Calculated properties

formula	space group	method	result	measured
ZnGdSbO	P4/nmm	r2SCAN	E_form -1.84 eV per atom	-
Rh₄Eu₄La₃Te₅	R3̄m	PBE	net magnetic moment μ 1.73 μ_B/atom	-
Ni₂SrGe₂	I4/mmm	PBE	density ρ 6.37 g/cc; ΔE vs. competing phases -25 meV/atom; cohesive energy per atom 4.23 eV per atom; DOS at the Fermi level 0.65 per eV per atom	-
TmTe₃	Cmcm	PBE	E_form -0.86 eV per atom	-
SnNi₄Li₃O₈	C2/m	r2SCAN	volume 9.1 A^3/atom	-
Li13Sb3Te2	C2/m	PBEsol	E_form -0.76 eV per atom	-
Au₃CaGe₂	Imma	r2SCAN	volume 20.4 A^3/atom	-
CaGeN₂	I4̄2d	HSE06	theoretical smallest valence-to-conduction band separation at the same k-point 4.06 eV	-
3R-NbSe₂	-	vdW-DF-cx	volume 21.3 A^3/atom	volume = 21.62 Å³/atom (diffraction)
LuRbF₄	P4/mmm	HSE06	theoretical smallest valence-to-conduction band separation at the same k-point 8.25 eV; density ρ 5.85 g/cc; ΔE vs. competing phases 48 meV/atom	-
Cu₂BaO₄	Fmmm	r2SCAN	density ρ 4.98 g/cc; ΔE vs. competing phases -64 meV/atom; cohesive energy per atom 4.47 eV per atom	-
PuNa₂F₆	P3̄	HSE06	theoretical smallest valence-to-conduction band separation at the same k-point 4.07 eV; density ρ 5.78 g/cc	-